{"compound": "MoNiMn2O6", "space_group": "R3", "system": "at 6 GPa", "method": "HSE06", "remark": "doubtful", "maximum local spin moment [μB]": 4.385}
{"compound": "ilmenite-type TiZnO3", "system": "(0001) biaxial strain, ε∥ = +3%, ε⊥ = 0", "method": "HSE06", "average nearest-neighbour interatomic distance [Å]": 1.929, "shortest O–neighbor distance in the first coordination shell [Å]": 1.893, "maximum first-shell bond length around oxygen [Å]": 2.324}
{"compound": "B2 TiRu", "space_group": "Pm-3m", "system": "+1.5% uniaxial strain along [111]", "method": "MACE-MPA-0 (machine-learned potential)", "V/N [Å³/atom]": 14.6, "measured": "unstrained TiRu (Pm-3m): volume = 14.42 Å³/atom (diffraction)"}
{"compound": "Ag2CuRbSe2", "space_group": "C2/m", "method": "r2SCAN+D3(BJ)-ATM", "directional harmonic mean hole mass ⟨1/mh*⟩⁻¹ [m0]": 0.569}
{"compound": "LaAsS", "space_group": "Pnma", "method": "PET-MAD-S 1.6 (machine-learned potential)", "formation energy from the elements [eV per atom]": -1.92}
{"compound": "TiSe2", "space_group": "R-3m", "method": "PET-MAD-S 1.6 (machine-learned potential)", "remark": "doubtful: it includes the strain energy of another functional's geometry", "formation energy from the elements [eV per atom]": -1.31}
{"compound": "Ba2IrAu", "space_group": "R3m", "system": "-2.4% biaxial strain in the (0001) plane", "method": "r²SCAN", "cell parameter a [Å]": 4.486, "length of lattice vector c [Å]": 25.73, "crystallographic density Dx [g cm⁻³]": 7.375, "average nearest-neighbour interatomic distance [Å]": 2.964, "shortest Au–neighbor distance in the first coordination shell [Å]": 2.590, "maximum first-shell bond length around gold [Å]": 2.590}
{"compound": "CuNiPdY3Si3", "space_group": "P-6", "system": "(0001)-plane biaxial strain: +1.2%", "method": "LDA", "DOS near EF (about ±0.2 eV) [states/eV per atom]": 0.335}